Calculated properties

SiO₂ in P4₂/nmc | HSE | theoretical lowest direct bandgap 6.78 eV; vs lab value: SiO2 (P42/mnm): optical gap = 8.75 eV (single crystal, 290 K, optical absorption threshold)
Sr₁₁GaBi₆Sb₃ in Iba2 | r²SCAN+rVV10 | ΔH_f -1.13 eV/atom
Rb2MgGeTe4 in C2/c, (001) surface | r²SCAN+rVV10 | γ_surf 0.22 J m⁻²
TaPdPt₂ in Pmmn | isotropic Eliashberg theory in r²SCAN | isotropic Eliashberg T_c (r2SCAN) 0.0 K
CdZn₂Ge₃As₂P₄ in Fdd2 | HSE06, with r²SCAN's spin-orbit correction | theoretical energy gap of the photodiode's absorbing layer 1.53 eV
Hf₂B₂N in R3̄m | r²SCAN | bulk modulus K 265 GPa
ZnV₄N₃ in P6̄m2 | r²SCAN | V/N 9.9 Å³ per atom
Al2S3 in Imm2, temperature: 300 | Boltzmann equation in PET-MAD, on a structure that the potential relaxed and DFT didn't | proportion of lattice thermal conductivity due to interband phonon tunnelling at 300 K (Boltzmann transport, machine-learned interatomic potential) 0.46 % | four-phonon scattering rate normalized to the total rate for heat-carrying phonons at 300 K (BTE with MLP force constants) 9.8 % | phonon mean free path at 50% cumulative lattice thermal conductivity at 300 K (BTE, machine-learning potential) 51.6 nm | aa component of the lattice thermal conductivity tensor at 300 K (phonon Boltzmann equation, ML interatomic potential) 28.54 W/(m·K) | BTE-calculated LTC along the b axis at 300 K using a machine-learning force field (MLFF) 14.20 W/(m·K) | c-axis lattice thermal conductivity at 300 K from the Boltzmann transport equation with a machine-learned potential 12.19 W/(m·K)
CdInPS in R3m, temperature: 300 | HSE | HSE06 lattice thermal conductivity κ_lat in the c direction at 300 K from the phonon Boltzmann equation 19.76 W/(m·K)
Mg2Nb3AlB12 in P6/mmm | r²SCAN | theoretical density 4.84 g cm⁻³ | ΔE vs. competing phases 31 meV atom⁻¹ | atomization energy per atom 6.07 eV/atom | total DOS at the Fermi energy 0.26 per eV per atom
Rb₇Na₃Er₄(IO₃)F₂₁ in R3m, gap: G0W0 | G0W0@r²SCAN (remark: 4f levels left out) | theoretical E_g^dir (G0W0, no excitonic effects) 8.29 eV
TlAl₃Te₅ in P2₁3 | r²SCAN | ΔH_f -0.50 eV/atom
Mo₃Si₄ in I4/mmm | r²SCAN | spectral width of the hyperbolic region 0.00 eV | C* (CIE L*C*h) 3 | lightness in CIE L*a*b* colour space 75 | redness (a*) -1 | CIE b* 2 | smallest principal plasma frequency ħω_p 2.41 eV
K₃MgTiBr₉ in P6₃ | an independent-particle absorption spectrum (r²SCAN, shifted to HSE06's gap) | theoretical absorption onset relative to the band gap 0.14 eV | birefringence (λ = 589 nm) 0.002 | refractive index at 589 nm 2.00
Sn₃GeTe₄ in R3m, temperature: 300 | GGA-PBEsol | largest eigenvalue of the κ_l tensor at 300 K (Peierls–Boltzmann equation, DFT-PBEsol) 1.82 W/(m·K) | directionally averaged isotopically pure lattice thermal conductivity κ_lat at 300 K from the Boltzmann transport equation with the PBEsol functional 1.82 W/(m·K) | four-phonon scattering fraction for heat-carrying phonons at 300 K (BTE, PBEsol) 20.2 % | mean free path at which the normalised cumulative κ_ph reaches 0.5 at 300 K in PBEsol BTE calculations 5.2 nm | κ_L along a at 300 K (PBEsol, phonon BTE) 1.82 W/(m·K) | lattice thermal conductivity along the b axis at 300 K from the Boltzmann transport equation with PBEsol 1.82 W/(m·K)
Sc₄CON₂ in R3̄m, spin-orbit: if heavy | anisotropic Eliashberg theory in r²SCAN | T_c (anisotropic Eliashberg, r2SCAN, any SOC correction included) 1.1 K